HSE06 predicts that Ba2InOsO6 (Fm-3m, No. 225) has a computed bandgap energy of 2.41 eV. r2SCAN gives LaIr2Ge2 (P4/nmm, No. 129) a computed bandgap energy of 0.00 eV. In the lab, it shows a band gap of 0 eV (a metal, no gap). HSE06+D3 predicts that Li2B2Se5 (C2/c, No. 15) has a computed bandgap energy of 2.49 eV. r2SCAN+rVV10 gives rock-salt strontium monotelluride a computed bandgap energy of 2.08 eV. Experimentally, it has a smallest direct gap of 3.6 eV (optical spectroscopy). r2SCAN predicts that Ca2Pt6Si3 (P-62m) has a computed bandgap energy of 0.00 eV. HSE06 with spin-orbit coupling predicts that NaAgAs (Imm2, No. 44) has a computed bandgap energy of 0.00 eV. HSE06 predicts that Sr3Sc4O9 (R32, No. 155) has a computed bandgap energy of 5.09 eV. HSE06 predicts that Mg2Al2Te2Se3 (P-3m1) has a computed bandgap energy of 2.64 eV.